DFT results

ordered Sc0.2In0.4Al0.4N (#160), R3m ordering, 10% unlike pairs by PBEsol => volume per atom 13.1 Å^3/atom
Ga1 Ru1 V1 (#194) by rMS-RPBEl => E_form -0.33 eV atom⁻¹
Ag2 S2 Se2 Si1 Zn1 (#5) by vdW-DF3-opt2 (remark: doubtful: it includes the strain energy of another functional's geometry) => E_form -0.42 eV atom⁻¹
Ni3 Pd7 (#12) by r2SCAN (remark: doubtful) => DOS within ~0.2 eV of EF 1.100 states/eV per atom, electron spin polarization in an energy window around EF -69.95 %
K2 Mn1 Se2 (#72) by r2SCAN (remark: not the ground state) => Debye temperature (elastic) 190.1 K
Cu1 N2 (#166), at the lattice parameters of CuO2 by r²SCAN+D3(BJ) => calculated electronic band gap 0.00 eV
Ag1 Ba1 Cu1 Se2 (#67) by HSE12+SOC => lowest zone-center optical phonon frequency (negative if imaginary) 29.10 cm⁻¹
ordered Mg0.4Cd0.2Hg0.4Te (#20) by r²SCAN+rVV10 => hole eff. mass (directional harmonic avg.) 0.227 m0, relative energy vs. C222 ordering -0.003 meV per atom
C10H7F2N3O (#2), at 1.5 gigapascals by rVV10 (remark: doubtful) => CBM effective mass 8.76 m0
La1 Pd4 Si1 (#65) by PBEsol => DOS within ~0.2 eV of EF 0.459 states/eV per atom
YMgAsO (P4/nmm) by LDA => hole eff. mass (directional harmonic avg.) 0.458 m0
ordered Al0.8In0.2P0.4Sb0.6 (#44), uniaxial [001] strain of +1.5%, laterally clamped by r2SCAN => calculated electronic band gap 1.08 eV
molybdenum mononitride (#194) by HSE12 => DOS within ~0.2 eV of EF 0.246 states/eV per atom
nickel monoaluminide (#166) by PET-OMat-S (machine-learned potential) => second-order elastic constant C44 56.67 GPa, Poisson's ratio from the Hill-averaged bulk and shear moduli 0.328, longitudinal wave velocity of the polycrystalline aggregate 6.029 km/s, transverse wave speed cT in a polycrystalline solid 3.052 km/s, Debye temperature (elastic) 438.3 K; vs lab value: NiAl (Pm-3m): Poisson's ratio 0.31 (single crystal, aggregate average of measured single-crystal constants)
Mg1 S1 Se1 Sn1 (#186), at the lattice parameters of CdSnSSe by rev-vdW-DF2 => calculated lowest direct bandgap 1.594 eV
C1 Y5 (#166), +1.2% uniaxial strain parallel to [1-100] by MACE-MPA-0 (machine-learned potential) => E_strain 1.035 meV per atom, tension-positive uniaxial stress 0.994 GPa